First-principles data

In experiments on MoP (P-6m2), the volume is 14.35 Å³/atom (diffraction). We ran DFT (PBE) on WC-type molybdenum monophosphide and found that its volume is 14.6 Å³/atom.

Experimentally, LiZnN (F-43m) has a volume of 9.67 Å³/atom (diffraction). We ran r2SCAN meta-GGA on Nowotny–Juza lithium zinc nitride and found that its volume is 9.6 Å³/atom.

When TiWCo6 in P-6m2 is calculated with DFT (PBEsol), the volume is 11.1 Å³/atom.

In experiments on ZrV2 (Fd-3m), the volume is 17.15 Å³/atom (diffraction). We ran DFT (PBEsol) on C15 ZrV2 and found that its volume is 15.9 Å³/atom.